Compound, Space group, Case, Theory, Remark, Result, experiment
monoclinic Zn2CdMgSe4, Pm, -, DFT-PBE, -, hole effective mass m_h* harmonically averaged over directions 0.314 m₀, -
monoclinic WO3, P21/c, "(001) biaxial strain, ε_∥ = +1.6%, ε_⊥ = 0", DFT-PBE, -, hole effective mass m_h* harmonically averaged over directions 1.966 m₀, -
Zn5SSe3Te, Imm2, +1.6% biaxial strain in the (001) plane, RPBE, -, strain-induced change in total energy 2.496 meV/atom; half-trace of the in-plane stress tensor (compression negative) 0.934 GPa, -
cubic GaIn3P4, P-43m, -, PBE+D3(BJ), -, bulk modulus K 70 GPa, -
tetragonal Ni5PdFeCo, P4/mmm, -, MACE-MPA-0 (machine-learned potential), -, bulk modulus K 206 GPa, -
orthorhombic CrZrHfN3, Imm2, P = 8 GPa, DFT-PBEsol, doubtful, unit cell dimension a 2.996 Å; lattice parameter b 3.518 Å; lattice parameter c 11.80 Å; crystal density 9.712 g/cc; mean nearest-neighbour distance 1.967 Å; shortest Cr nearest-neighbour distance 1.759 Å, -
elpasolite YLiCs2Cl6, Fm-3m, P = 1.5 GPa, DFT-PBE, -, lowest zone-centre optic mode frequency (negative when imaginary) 45.52 1/cm; one-third of the trace of the high-frequency dielectric tensor 3.002, -
beta-AlNi, -, -, MACE-MPA-0 (machine-learned potential), without LO-TO splitting, highest Γ-point phonon frequency 275 1/cm, -
orthorhombic RuS2, Pnnm, -, PBE+D3(BJ), -, V/N 15.1 Å³/atom, RuS2 (Pa-3): volume = 14.72 Å³/atom (diffraction)
Au, -, -, EAM (force field), -, V/N 17.0 Å³/atom, "volume = 16.88 Å³/atom (293 K, diffraction)"
Sb2Te3, -, freestanding sheet, r²SCAN+D4, -, VBM depth below vacuum 5.09 eV, -
anti-La2O3-type Mg3Sb2, -, "(0001) biaxial strain, ε = -1.5%", DFT-PBEsol, without LO-TO splitting, highest Γ-point phonon frequency 252 1/cm, -
trigonal SiGe, P3m1, "(0001) biaxial strain, ε = +1%", DFT-HSE06, -, theoretical smallest valence-to-conduction band gap at the same k-point 0.984 eV, -
wurtzite BP, -, "(0001) biaxial strain, ε = +1%", DFT-PBE, -, lowest zone-centre optic mode frequency (negative when imaginary) 214.2 1/cm, -
tetragonal TiSnPb2O6, P4/mmm, P = 9 GPa, DFT-PBEsol, -, V/N 12.2 Å³/atom, -
orthorhombic GeSc2Te4, Cmme, -, TPSS, doubtful: it includes the strain energy of another functional's geometry, formation energy from the elements -0.85 eV/atom, -
trigonal Cd6S2Se3Te, P31m, -, Stillinger-Weber (force field), without LO-TO splitting, highest Γ-point phonon frequency 356 1/cm, -
orthorhombic HfSnSi2O8, Imm2, in the unit cell of SnGeSi2O8, mBJ, -, effective mass of electrons 0.43 m₀, -
MnB2, P6/mmm, -1.6% biaxial strain in the (0001) plane, DFT-PBE, -, DOS near E_F (about ±0.4 eV) 0.264 states/eV per atom; largest local spin magnetic moment μ_spin 2.186 μ_B, "unstrained MnB2 (P6/mmm): ordered moment = 2.6 μB (powder, for Mn, neutron diffraction)"
trigonal HgCdSSe, P3m1, "+1.6% strain along the [0001] axis, no transverse cell relaxation", Stillinger-Weber (force field), without LO-TO splitting, highest Γ-point phonon frequency 339 1/cm, -
Mg2SnSiN4, I-4, +3% biaxial strain in the (001) plane, GLLB-SC, -, theoretical smallest valence-to-conduction band gap at the same k-point 4.052 eV, -
trigonal YLaO3, P3m1, -, SCAN, doubtful, hole effective mass m_h* harmonically averaged over directions 1.206 m₀, -
tetragonal PtCsGe3, I4mm, -, PET-OMat-S (machine-learned potential), -, Voigt–Reuss–Hill shear modulus 20.53 GPa; Young's modulus E in the Hill approximation 50.07 GPa; elastic stiffness c11 81.52 GPa; elastic stiffness c12 39.60 GPa; elastic stiffness c13 23.79 GPa; elastic stiffness c33 20.20 GPa, -
rhombohedral BiNaF4, R-3m, -, RPBE, -, formation energy from the elements -2.43 eV/atom, -
trigonal Ga2YN3, P-3m1, in the unit cell of YSc2N3, r²SCAN+rVV10, -, theoretical smallest valence-to-conduction band gap at the same k-point 1.417 eV, -
monoclinic AlGaIn2N4, C2, -, DFT-r2SCAN, -, unit cell dimension a 6.706 Å; lattice parameter b 9.277 Å; lattice parameter c 4.742 Å; crystal density 6.087 g/cc; mean nearest-neighbour distance 1.970 Å, -
monoclinic Ga3AlAs4, Cm, -, DFT-PBE, doubtful: it includes the strain energy of another functional's geometry, formation energy from the elements -0.34 eV/atom, -
monoclinic ScLaSi2O7, C2, -, DFT-PBE, -, V/N 13.1 Å³/atom, -
LaSc, P4/mmm, -1% biaxial strain in the (001) plane, PET-OMat-S (machine-learned potential), -, lowest zone-centre optic mode frequency (negative when imaginary) 149.3 1/cm, -
tetragonal NbLaO4, P-4m2, -, MACE-MPA-0 (machine-learned potential), without LO-TO splitting, highest Γ-point phonon frequency 618 1/cm, "NbLaO4 (C2/c): highest zone-centre phonon = 803 cm⁻¹ (at room temperature, by Raman spectroscopy, on a polycrystal)"
tetragonal ZnCd2S3, I-4m2, "(001) biaxial strain, ε = +1.5%", DFT-PBE, -, unit cell dimension a 4.113 Å; lattice parameter c 17.08 Å; crystal density 4.441 g/cc; mean nearest-neighbour distance 2.477 Å; shortest Cd nearest-neighbour distance 2.553 Å; longest Cd–neighbour distance in the first coordination sphere 2.556 Å, -
trigonal PtPdSbI, P3m1, -, DFT-r2SCAN, -, theoretical E_gap 0.00 eV, -